Calculated properties

| Formula | Space group | Theory | Bulk modulus [GPa] | observed |
|---|---|---|---|---|
| tetragonal lead(II) oxide (PbO) | P4/nmm | rVV10 | 32 | bulk modulus = 23.1 GPa (powder, high-pressure X-ray diffraction) |